Computed values

Task: estimate the r²SCAN result for Tb₂Ni₂In in Cmmm, No. 65.
Answer: 300 K resistivity of 8-nm-wide square nanowires from r2SCAN, corrected for spin-orbit interaction where applicable 19.0 uOhm cm, Drude transport lifetime τtr at T = 300 K 12.8 fs, electrical resistivity due to phonon scattering at 77 K in the Ziman approximation, using r2SCAN with any correction for spin-orbit interaction 3.89 uOhm cm, unscreened plasma frequency ωp from the r²SCAN functional 4.37 eV, d ln ρe-ph/dT at T = 300 K (r2SCAN, SOC-corrected where applicable) 0.349 % per K and ρ_max/ρ_min over directions (r2SCAN, SOC-corrected where applicable) 3.41

Task: estimate the at 0 K, r²SCAN result for AgBS₂ in I4̄2d, No. 122.
Answer: maximum clamped Pockels coefficient r^S 2.36 pm/V, largest clamped electro-optic figure of merit n³r/ε with ε along the field 4.58 pm/V and maximum clamped electro-optic figure of merit n³r 43.4 pm/V

Task: estimate the r²SCAN's bands fitted to HSE06's (with spin-orbit coupling) result for Ruddlesden-Popper Ba2SnO4 in I4/mmm.
Answer: Eg of the adopted band structure in HSE06 with spin-orbit interaction 4.37 eV

Q: What does r²SCAN give for the (130) face of Na₃Ag₃Ga₈ in Immm, No. 71?
A: The work function Φ is 3.81 eV.

Task: estimate the HSE06 result for IrSbTe in P213.
Answer: calculated Eg (direct) 1.60 eV

Task: estimate the r²SCAN result for Sr₂NbO₄ in I4/mmm, No. 139.
Answer: crystallographic density Dx 5.40 g/cm3, decomposition energy (negative if stable) 28 meV per atom, E_coh per atom 6.10 eV/atom and electronic density of states at the Fermi level N(EF) 0.24 per eV per atom

Q: What does r²SCAN give for Sr₂Nb₅O₉ in P4/mmm, No. 123?
A: The B0 is 198 GPa.

Q: What does r²SCAN give for LiMg6Rh2 in P42/mnm?
A: The B0 is 70 GPa.

Q: What does r²SCAN give for Ti₃NbC in C2/m, No. 12?
A: The relative spread of the superconducting gap over the Fermi surface (r2SCAN, with any SOC correction) is 48 %, the clean-limit λL (r2SCAN, SOC-corrected where applicable) is 97 nm, the clean-limit coherence length (r2SCAN, with any SOC correction) is 39 nm, the λ⟨ω²⟩ (r2SCAN, with any SOC correction) is 427 meV² and the logarithmic average phonon frequency ω_log in r2SCAN, including any spin-orbit correction is 17.5 meV.

Q: What does r²SCAN give for FeGaAl in Pmmm, No. 47?
A: The cell volume per atom is 15.4 Å³ per atom.

Q: What does r²SCAN, intrinsic part, bands filled at 300 K give for NaPd₄Tl₆ in I4̄2m, No. 121 (remark: two meshes differ by 20)?
A: The SHC for spin along the spin-current direction (r2SCAN) is 8 ħ/e S/cm.

Task: estimate the r²SCAN+rVV10 result for Li₃Ba₄H₁₀ in I4/mmm, No. 139.
Answer: cell volume per atom 14.1 Å³ per atom

Q: What does r²SCAN give for LiGaO2 in Pna21?
A: The cell volume per atom is 10.7 Å³ per atom.
In experiments on it, the volume is 10.75 Å³/atom (diffraction).

Task: estimate the r²SCAN result for MnRhGe in Ima2.
Answer: enthalpy of formation -0.53 eV/atom

Q: What does r²SCAN+rVV10 give for Sr₄Zr₃TiO₁₂ in P1̄, No. 2?
A: The net spin moment is 0.00 Bohr magnetons per atom.

Q: What does r²SCAN give for LaMg4Ag2 in P42/mnm?
A: The 300 K resistivity of 8-nm-wide square nanowires from r2SCAN, corrected for spin-orbit interaction where applicable is 32.5 uOhm cm, the r2SCAN Drude scattering time τ of electrons at 300 K, including any SOC correction is 13.6 fs, the electrical resistivity due to phonon scattering at 77 K in the Ziman approximation, using r2SCAN with any correction for spin-orbit interaction is 5.21 uOhm cm, the ωp (r2SCAN + SOC correction, if any) is 3.68 eV, the d ln ρe-ph/dT at T = 300 K (r2SCAN, SOC-corrected where applicable) is 0.352 % per K and the ρ_max/ρ_min over directions (r2SCAN, SOC-corrected where applicable) is 1.66.